Computed values

With HSE06 hybrid DFT, we obtain for Cd6Zn2SSe7 (space group P3m1) (+4.5% biaxial strain in the (0001) plane) a V/N of 28.5 Å³/atom.
Calculations on ZrPtZnIn (space group F-43m) with DFT (PBEsol) yield a V/N of 17.5 Å³/atom.
When BaSe (Fm-3m) is measured, the volume is 35.94 Å³/atom (diffraction). Calculations on rock salt BaSe (space group Fm3̄m) with PET-OMat-S (machine-learned potential) yield a V/N of 37.4 Å³/atom.
In the lab, CaCN2 (R-3m) shows a volume of 14.54 Å³/atom (diffraction). Calculations on CaCN2 (space group P63/mmc) with MACE-MPA-0 (machine-learned potential) yield a V/N of 15.0 Å³/atom.
Calculations on N₄Si₂Zr (space group R3m) with DFT (PBEsol) yield a V/N of 10.4 Å³/atom.
Calculations on Al₃Hf₂W (space group R3̄m) ([0001] axis strained uniaxially by -1.5%) with DFT (PBEsol) yield a V/N of 17.1 Å³/atom.
Measurements on OSn (P4/nmm) find a volume of 17.46 Å³/atom (diffraction). Calculations on OSn (space group Pca2₁) with r2SCAN+rVV10 yield a V/N of 19.0 Å³/atom.
With PET-MAD-S 1.6 (machine-learned potential), we obtain for Al₂AuPt₂Ru (space group P4̄m2) a V/N of 17.7 Å³/atom.